DFT results

- Ba2BiTaO6 [P4/mmm], pressure: 5 GPa: LAK (remark: doubtful) density of states within about 0.2 eV of the Fermi level 0.095 states/eV per atom
- HfNiSi4 [R-3m]: r²SCAN density of states within about 0.2 eV of the Fermi level 0.314 states/eV per atom
- HfGeSi [Fdd2], pressure: 1.5 GPa: PBEsol density of states within about 0.2 eV of the Fermi level 0.324 states/eV per atom
- HfTe2 [P-3m1], -3% uniaxial strain along [1-100]: LDA+SOC density of states within about 0.2 eV of the Fermi level 0.335 states/eV per atom, mean Fermi velocity 5.284 10⁵ m/s
- TaRuCuCo [Pmmm], pressure: 7.5 GPa: r²SCAN density of states within about 0.2 eV of the Fermi level 0.409 states/eV per atom, mean Fermi velocity 4.016 10⁵ m/s, spin polarisation near the Fermi level -55.33 %, largest spin moment on one atom 1.081 μB
- Sr2SnPbO6 [P4/mmm]: PBE (remark: doubtful) density of states within about 0.2 eV of the Fermi level 0.046 states/eV per atom
- VW3MoC4N [Cm], uniaxial ε_[100] = +2.25%, ε⊥ = 0: SCAN density of states within about 0.2 eV of the Fermi level 0.146 states/eV per atom
- PtPdTe2Se2 [Pm], pressure: 0.5 GPa: LDA density of states within about 0.2 eV of the Fermi level 0.423 states/eV per atom
- TiSnSe4 [P3m1], lattice fixed to that of TiSnS4: PBE+D3(BJ) density of states within about 0.2 eV of the Fermi level 0.257 states/eV per atom
- CoFe [Pm-3m]: WC density of states within about 0.2 eV of the Fermi level 0.749 states/eV per atom, mean Fermi velocity 3.385 10⁵ m/s, spin polarisation near the Fermi level -63.43 %, largest spin moment on one atom 2.717 μB; vs expt.: ordered moment 3.05 μB (ordered CsCl type, for Fe, approximate)
- Pb4Si3C [P3m1]: r²SCAN density of states within about 0.2 eV of the Fermi level 0.235 states/eV per atom
- Nb2AsP [Imm2], +1% isotropic strain within the (001) plane: SCAN (remark: doubtful) density of states within about 0.2 eV of the Fermi level 0.164 states/eV per atom
- CuBiNH [R3m]: LDA density of states within about 0.2 eV of the Fermi level 0.156 states/eV per atom, mean Fermi velocity 3.299 10⁵ m/s
- SnS (tin monosulfide) [P63/mmc]: rev-vdW-DF2 density of states within about 0.2 eV of the Fermi level 0.156 states/eV per atom, mean Fermi velocity 5.538 10⁵ m/s, shear modulus (Hill average) 21.05 GPa, Young's modulus (Hill average) 55.33 GPa, energy relative to the Pnma structure 115.3 meV/atom, Poisson's ratio (Hill average) 0.314; vs expt.: SnS (Pnma): shear modulus 23.11 GPa (polycrystal, 97% dense, ultrasonic speeds), Young's modulus 39.6 GPa (ultrasonic pulse echo), Poisson's ratio 0.251 (polycrystal, 97% dense, ultrasonic longitudinal and transverse speeds)
- KCuTeN2 [P-4m2]: LAK (remark: doubtful) density of states within about 0.2 eV of the Fermi level 0.332 states/eV per atom
- Ni (nickel) [Fm-3m]: WC density of states within about 0.2 eV of the Fermi level 1.610 states/eV per atom, mean Fermi velocity 2.935 10⁵ m/s, spin polarisation near the Fermi level -79.02 %, largest spin moment on one atom 0.683 μB; vs expt.: ordered moment 0.62 μB (for Ni, neutron scattering)
- ZnTiPt2 [Fm-3m]: WC density of states within about 0.2 eV of the Fermi level 0.682 states/eV per atom, mean Fermi velocity 4.543 10⁵ m/s
- ZrNb2Si2Ge [Cmmm], pressure: 15 GPa: PBE density of states within about 0.2 eV of the Fermi level 0.461 states/eV per atom
- PbSi3CGe3 [R3m]: r²SCAN density of states within about 0.2 eV of the Fermi level 0.135 states/eV per atom
- SrPtSb [P-6m2], -0.75% biaxial strain in the (0001) plane: PBEsol density of states within about 0.2 eV of the Fermi level 0.481 states/eV per atom, mean Fermi velocity 6.259 10⁵ m/s, energy relative to the unstrained cell 1.887 meV/atom, mean in-plane stress, positive in tension -1.608 GPa
- MoAs [I41md]: PBE density of states within about 0.2 eV of the Fermi level 0.703 states/eV per atom, mean Fermi velocity 3.423 10⁵ m/s
- ZrPdTe4 [P-3m1]: rev-vdW-DF2 density of states within about 0.2 eV of the Fermi level 0.342 states/eV per atom, Drude plasma energy (mean over directions) 2.691 eV, Drude plasma energy (in the basal plane) 2.944 eV, Drude plasma energy (along c) 2.095 eV, resistivity times mean free path, ρλ (mean over directions) 34.60 10⁻¹⁶ Ω m², resistivity times mean free path, ρλ (in the basal plane) 28.73 10⁻¹⁶ Ω m²
- V6AlSb [Pm-3]: PBEsol density of states within about 0.2 eV of the Fermi level 1.447 states/eV per atom
- CuScAsCl [R3m]: LDA density of states within about 0.2 eV of the Fermi level 0.880 states/eV per atom, mean Fermi velocity 2.687 10⁵ m/s